We ran PBEsol on BeMg3S4 (I-42m) (on the lattice of BeCd3S4) and found that its θ_D from the mean sound velocity is 422.2 K.
We ran PBEsol+DMFT on tetragonal Hf4NbC4 (I4/m, no. 87) and found that its calculated VBM–CBM gap is 0.00 eV.
We ran PBEsol on cubic ScInBr6 (Fm-3m, no. 225) (remark: without LO-TO splitting) and found that its highest optical phonon frequency at Γ is 213 cm-1.
When CoPd (R-3m) (at 3 GPa) is calculated with LDA, the element-resolved orbital moment for the most magnetic element is 0.114 Bohr magnetons.
When MnP-type PdSn (uniaxial strain ∥ [100]: +1.5%) is calculated with PET-MAD-S 1.6 (machine-learned potential), the E_strain is 0.754 meV/atom and the stress along the uniaxial loading direction (positive for tension) is 0.830 GPa.
We ran r²SCAN on BeCu2SnSe4 (C2) and found that its lattice parameter a is 7.913 Å, its b-axis length is 11.02 Å, its unit-cell parameter c is 5.596 Å, its mass per unit volume is 5.493 g/cm³ and its average nearest-neighbor distance is 2.336 Å.
When tetragonal ZnSn2O3 (P4mm, no. 99) is calculated with M06-SX, the calculated direct gap E_g,dir is 2.419 eV.
We ran PBEsol on Ruddlesden-Popper Sr2SnO4 (I4/mmm) (at 3 GPa) and found that its calculated VBM–CBM gap is 3.01 eV. Experiment gives Sr2SnO4 (Cmce) at ambient pressure an optical gap of 4.6 eV (roughly, at an unstated temperature, by optical absorption).
We ran HSE06 on L10 CoPt (P4/mmm) (+3.38% shear strain between [100] and [001]) and found that its total magnetic moment per atom is 1.34 μB/atom. As measured, unstrained CoPt (P4/mmm) has a net moment of 1.2 μB/atom.
When monoclinic Y2Pd5PtSi (Cm, no. 8) is calculated with r²SCAN, the ΔE_f is -0.99 eV per atom.
We ran EAM (force field) on trigonal TiTa2Mo6 (P-31m, no. 162) and found that its mean atomic volume is 16.3 Å³ per atom.
When rhombohedral Al7PAs2Sb4 (R3m, no. 160) is calculated with r2SCAN0, the calculated VBM–CBM gap is 1.95 eV.